{"formula": "ordered In0.8Al0.2P", "sg": "Imm2", "xc": "DFT-HSE06", "calculated band gap [eV]": 1.77, "experimental value": "In0.8Al0.2P (P63mc): band gap = 1.8 eV (nanostructure, 300 K, broad cathodoluminescence peak assigned to the shell)"}
{"formula": "Ge6SSeTe4", "sg": "P3m1", "case": "(0001) plane strained biaxially by -3%, remaining dimensions unchanged", "xc": "DFT-HSE06", "remark": "doubtful: the gap is so narrow that the bands may be crossed or inverted", "calculated band gap [eV]": 0.12}